Within MACE-MPA-0 (machine-learned potential), SnGe5N8 in R-3m is found to have a C44 of 117.5 GPa, a Poisson's ratio (Hill) of 0.228, a hardness (Vickers, empirical estimate) of 19.38 GPa, a longitudinal wave velocity of the polycrystalline aggregate of 7.481 km/s, a vt (polycrystal) of 4.441 km/s and a Debye temperature from elastic constants of 661.9 K.
Within DFT (LDA), InBP2 in P-6m2 (in the GaBP2 lattice) is found to have an average DOS within approximately ±0.2 eV of the Fermi level of 0.100 states/eV per atom.
Within PW91, Ti2CN in P4/mmm (+3% (001) biaxial strain) is found to have a total DOS at the Fermi energy of 0.335 states/eV per atom and an average electron speed at the Fermi level of 5.801 10⁵ m/s.
Within DFT (PBEsol), Ga5PAs4 in R3m (+1% biaxial strain in the (0001) plane) is found to have a calculated band gap of 0.3 eV. In the lab, unstrained Ga5PAs4 (alloy, F-43m) shows a band gap of 1.62 eV (300 K).
SiGe in I-4m2 was studied in GFN1-xTB (tight binding), where its lowest ω_opt(Γ) (< 0 if imaginary) equals 72.60 cm-1.
Within DFT (PBEsol), Sn3Hf3N8 in R-3m (in the Hf3Ge3N8 lattice) is found to have a directionally averaged hole effective mass (harmonic mean) of 0.472 m_e.
Within DFT (PBE), NbTaN2 in C2 is found to have a unit-cell parameter a of 4.117 Å, a b lattice parameter of 10.30 Å, a cell length c of 6.509 Å, a crystallographic density Dx of 11.49 g/cm3, an average nearest-neighbour interatomic distance of 2.218 Å and a ∠(a, c) of the conventional cell of 108.4 °.
TiHf2GeO8 in P2 (uniaxially strained by +1.5% along [001], zero transverse strain) was studied in DFT (r2SCAN), where its average nearest-neighbour interatomic distance equals 1.934 Å, its d_min(Hf–first shell) equals 2.039 Å and its longest center-to-vertex distance in the Hf coordination polyhedron equals 2.117 Å.
Within GFN1-xTB (tight binding), GeSi3 in P2/m (-1% uniaxial strain along [100]) is found to have an energy difference ΔE with respect to the unstrained lattice of 1.043 meV/atom and a uniaxial stress (tension positive) of -1.477 GPa.
Within DFT (PBEsol), CoMnP in P-62m (+1.5% uniaxial strain along [1-100], other dimensions held) is found to have an average nearest-neighbour interatomic distance of 2.254 Å, a d_min(Co–first shell) of 2.189 Å and a longest center-to-vertex distance in the Co coordination polyhedron of 2.257 Å.
Within DFT (PBEsol), NbTaC2 in P-6 (remark: doubtful: it includes the strain energy of another functional's geometry) is found to have a ΔHf of -0.1 eV/atom.
Within DFT (r2SCAN), In3PSb2 in I4/mmm (at 2 GPa) is found to have a volume strain εV of -3.096 %.
Within DFT (PBEsol), TiVSi in F-43m (remark: without LO-TO splitting) is found to have an ω_max(Γ) of 324 cm-1.
Within DFT (PBEsol), AgGaSeTe in P3m1 (-1.6% uniaxial strain along [0001]) is found to have an average volume per atom of 22 Å3/atom.
Bi4Si3O12 in I-43d (uniaxial [001] strain of +1.6%) was studied in rev-vdW-DF2, where its calculated band gap equals 4.0 eV. Experiment gives unstrained Bi4Si3O12 (I-43d) an optical gap of 4.35 eV (single crystal, transmission cut-off wavelength).
Na4TeO5 in P-1 (-1.2% (100) biaxial strain) was studied in PBE0@PBE, where its calculated band gap equals 4.4 eV.
Within DFT (r2SCAN), Sn4CuAu3 in P2/m is found to have a d_min(Sn–first shell) of 2.753 Å and a longest center-to-vertex distance in the Sn coordination polyhedron of 2.981 Å.
Within PET-OMAD-S+D3(BJ) (machine-learned potential), In2AlN3 in Cmc21 is found to have an average volume per atom of 13 Å3/atom.
NbCrN2 in R-3m was studied in hybrid DFT (HSE06), where its magnetic moment equals 0.5 Bohr magnetons per atom.
HfMoN2 in P-6m2 (at 3 GPa) was studied in DFT (PBE), where its average volume per atom equals 11 Å3/atom.
rock-salt MgSe in Fm-3m was studied in GW (G₀W₀@PBEsol), where its calculated band gap equals 3.0 eV. In experiments on MgSe (zinc blende, F-43m), the band gap is 4.05 eV (300 K).
Within DFT (LDA), Ge3SO6 in Cmcm is found to have a ΔHf of -1.3 eV/atom.
Within rev-vdW-DF2, SnZnSe2 in Imma is found to have an average DOS within approximately ±0.2 eV of the Fermi level of 0.267 states/eV per atom.
Within DFT (r2SCAN), CoAl7 in Pmmm (+0.5% biaxial strain in the (001) plane) is found to have an average DOS within approximately ±0.2 eV of the Fermi level of 0.327 states/eV per atom.